C3H5LiO2 (P21/c): calculated and measured properties

Volume. Experiment gives 9.30 Å³/atom (100 K, diffraction), 9.64 Å³/atom (298 K, diffraction) and 9.36 Å³/atom (160 K, diffraction). Calculations give 8.85 Å³/atom with r2SCAN+rVV10.